First-principles data

| crystal | space group | system | theory | remark | calculated band gap Eg [eV] | measured |
|---|---|---|---|---|---|---|
| TlSe-type thallium indium telluride | - | - | hybrid DFT (HSE06) | - | 1.17 | band gap = 0.86 eV (indirect) |
| argyrodite Ag₈GeS₆ | - | - | optB88-vdW | it relaxed far from the starting structure | 0.53 | band gap = 1.39 eV (single crystal, photocurrent quantum yield spectra) |
| Pb₃BiV₃O₁₂ | Cc, #9 | r2SCAN-optimized structure | hybrid DFT (HSE06) | - | 3.70 | - |
| barium magnesium tantalum oxide (Ba₃MgTa₂O₉) | P-3m1, #164 | r2SCAN-optimized structure | G0W0@r2SCAN | - | 5.43 | - |
| rhombohedral gallium(III) fluoride | - | r2SCAN-optimized structure | evGW0 | - | 10.76 | band gap = 9.6 eV (rhombohedral) |
| caesium tetrachloromercurate (Cs₂HgCl₄) | Pnma, #62 | - | r2SCAN+rVV10, corrected for spin-orbit coupling | - | 3.33 | - |
| AlVTe2O8 | P21/c | on the r2SCAN+rVV10 structure | HSE06 with spin-orbit coupling | - | 3.93 | band gap = 2.9 eV (UV-vis diffuse reflectance) |
| rock-salt PbTe | Fm-3m | - | rev-vdW-DF2 | - | 0.77 | band gap = 0.31 eV (cubic, 298 K) |
| Rb₅Li₆B₁₁O₂₂ | C2, #5 | - | AM05 | - | 4.49 | - |
| Cs₂PdSe₈ | I4₁/acd, #142 | at the r2SCAN+rVV10 geometry | G0W0@r2SCAN | - | 2.20 | - |
| Dy3Ga5O12 | Ia-3d | - | r2SCAN+D4 | 4f levels left out | 4.26 | - |
| tistarite (dititanium trioxide) | - | - | r2SCANh | - | 0.88 | band gap = 0.1 eV (α, approximate value) |
| CsCdAuS2 | Cmme | on the r2SCAN+rVV10 structure | evGW0 | - | 3.82 | CsCdAuS2 (phase not stated): band gap = 3.0 eV |
| Ba₃V₄O₁₃ | C2/c, #15 | - | HSEsol | - | 4.71 | - |
| CaZn₂N₂ | P-3m1, #164 | - | B3LYP | - | 2.12 | band gap = 1.9 eV (crystalline CaZn2N2, powder, 300 K, optical absorption) |
| Ba₂BiInS₅ | Cmc2₁, #36 | - | vdW-DF2 | - | 1.25 | band gap = 1.55 eV |
| Mg₄₈Si₃₄O₈₅(OH)₆₂ | Pm, #6 | - | B3LYP | - | 6.56 | - |
| Tl₂TeBr₆ | P4/mnc, #128 | - | AM05 | - | 2.19 | optical gap = 2.06 eV (optical) |
| InSb₂S₄Cl | C2/m, #12 | - | vdW-DF-cx | - | 1.44 | band gap = 1.8 eV (UV-vis diffuse reflectance) |
| cubic perovskite europium(II) titanate | - | - | HSE06+D3 | - | 0.60 | - |
| magnesium thioindate (MgIn₂S₄) | Imma, #74 | r2SCAN-optimized structure | an optimally tuned hybrid with spin-orbit coupling | - | 2.43 | - |
| 1T-platinum disulphide | - | at the r2SCAN+rVV10 geometry | hybrid DFT (HSE06) | it relaxed far from the starting structure | 1.23 | band gap = 0.95 eV (layer-type structure) |
| hexagonal lanthanum oxysulphide | P-3m1, #164 | r2SCAN-optimized structure | PBE0 | - | 4.83 | - |
| CsYCdSe3 | Cmcm | on the r2SCAN+rVV10 structure | r2SCANh | - | 3.26 | optical gap = 2.54 eV (for light along the 11.1 Å axis, at an unstated temperature, by optical absorption, on a single crystal) |